According to MACE-MPA-0 (machine-learned potential), MoWCo4Ni2 (space group Cmmm) (+2.4% biaxial strain in the (010) plane) has a volume per atom of 11.9 Å3/atom.
According to PET-OMat-S (machine-learned potential), rhombohedral C2 Cu3 Ni3 (space group R32, #155) has a volume per atom of 10.4 Å3/atom.
At the r2SCAN meta-GGA level, AgCNSe (space group Pnnm) (+2.4% biaxial strain in the (010) plane) shows a volume per atom of 23.1 Å3/atom.
At the r2SCAN meta-GGA level, YGa (space group Cmcm) (-2% uniaxial strain along [100]) shows a volume per atom of 23.7 Å3/atom. In experiments on unstrained YGa (Cmcm), the volume is 23.79 Å³/atom (diffraction).